First-principles data

O3-NaScO2, +2.4% uniaxial strain along [0001], other dimensions held by PET-MAD-S 1.6+D3(BJ) (machine-learned potential) => lowest Γ-point phonon frequency excluding acoustic modes (imaginary reported as negative) 165.5 cm^-1
Y2Ga2AlInN6 (P1), -0.75% uniaxial strain along [001] by PET-OMAD-S (machine-learned potential) => strain energy 0.307 meV atom⁻¹, uniaxial stress (tension positive) -0.951 GPa
cubic perovskite potassium zinc fluoride, -1% uniaxial strain along [001] by DFT (PBE) (remark: doubtful) => directionally averaged hole effective mass (harmonic mean) 1.104 m_e
Li2MnF6 (P42/mnm), -2.4% biaxial strain in the (001) plane, other dimensions held by MACE-MPA-0 (machine-learned potential) => strain energy 4.904 meV atom⁻¹, ⟨σ∥⟩ (tension positive) -3.278 GPa
In4GaAs2Sb3 (Cm) by PET-OMat-S+D3(BJ) (machine-learned potential) => bulk modulus B0 47 GPa
SnSi3 (P-3m1), -1% biaxial strain in the (10-10) plane by DFT (PBEsol) => cell volume per atom 23.0 Å^3/atom
zinc-blende aluminum nitride by r2SCAN meta-GGA => static k value 8.0 [experiment: AlN (F-43m): static permittivity 8.07 (film, from the ellipsometric dielectric function)]
fluorite-type cobalt disilicide (Fm-3m), +1.6% biaxial strain in the (110) plane by PET-MAD-S 1.6 (machine-learned potential) => cell volume per atom 12.7 Å^3/atom [experiment: unstrained CoSi2 (Fm-3m): volume 12.87 Å³/atom (diffraction)]